crystal	space group	case	theory	remark	result	experiment
Ba2BiTaO6	R-3	As substituting for Bi, 1 in 7	revPBE0	doubtful: the cell isn't fully relaxed	calculated widest gap near the Fermi level 4.789 eV; calculated gap between filled and empty levels 4.789 eV	Ba2BiTaO6 (R-3): band gap 3.2 eV (film, 40 nm, optical absorption)
trigonal selenium	-	-	DFT (LDA)	-	calculated widest gap near the Fermi level 0.740 eV; calculated gap between filled and empty levels 0.740 eV	band gap 1.79 eV (hexagonal, polycrystal, 298 K, indirect, from fit to absorption edge, photovoltaic absorption edge)
NbOI$_3$ (niobium oxytriiodide)	C2	Br at the I position (Br$_{\mathrm{I}}$) (site 3 of 3), 5.56% Br	r2SCAN+rVV10	-	calculated widest gap near the Fermi level 1.017 eV; calculated gap between filled and empty levels 1.017 eV	-
Ba$_2$TiPbO$_6$	Fm$\bar{3}$m	-	DFT-HSE06	-	calculated widest gap near the Fermi level 2.906 eV; calculated gap between filled and empty levels 2.906 eV	-
SrCaTi2O6	I-42m	neutral Sr-on-Ca antisite, 40-atom cell	DFT-r2SCAN	-	calculated widest gap near the Fermi level 2.562 eV; calculated gap between filled and empty levels 2.562 eV	-
HfGaF$_5$	C2/c	Ti at the Hf position (Ti$_{\mathrm{Hf}}$), 1 in 4	DFT-HSE06	-	calculated widest gap near the Fermi level 3.395 eV; calculated gap between filled and empty levels 3.395 eV	-
K2BaMnV2O8	P-3m1	neutral K vacancy, 28-atom cell	DFT-HSE06	-	calculated widest gap near the Fermi level 2.235 eV; calculated gap between filled and empty levels 2.235 eV; net spin moment of the cell 9 μB; largest spin moment on one atom 4.374 μB	-
Pb$_3$Sn$_3$S$_4$Se$_2$	P$\bar{1}$	Ga at the Sn position (Ga$_{\mathrm{Sn}}$) (next to 3 S and 3 Se), 1 in 9	DFT-r2SCAN	doubtful: the cells may differ in a second way, such as a distortion that only some of them made, so their differences needn't come from the stated change	calculated widest gap near the Fermi level 0.230 eV	-
TiVO$_3$	R$\bar{3}$	-	M06-SX	-	calculated widest gap near the Fermi level 1.759 eV; calculated gap between filled and empty levels 1.759 eV; largest spin moment on one atom 2.490 μB	-
InAl2As3	P1	C substituting for As (site 6 of 6), 1 in 12	DFT-PBEsol	-	calculated widest gap near the Fermi level 0.827 eV; calculated gap between filled and empty levels 0.000 eV	-
BaGe2	Pnma	-	revM11	-	calculated widest gap near the Fermi level 5.064 eV; calculated gap between filled and empty levels 5.064 eV	band gap 1.0 eV (orthorhombic)
Cd$_3$ZnTe$_4$	P$\bar{4}$m2	In at the Cd position (In$_{\mathrm{Cd}}$) (site 1 of 2), 1 in 12	DFT-r2SCAN	-	calculated widest gap near the Fermi level 0.980 eV; calculated gap between filled and empty levels 0.000 eV	-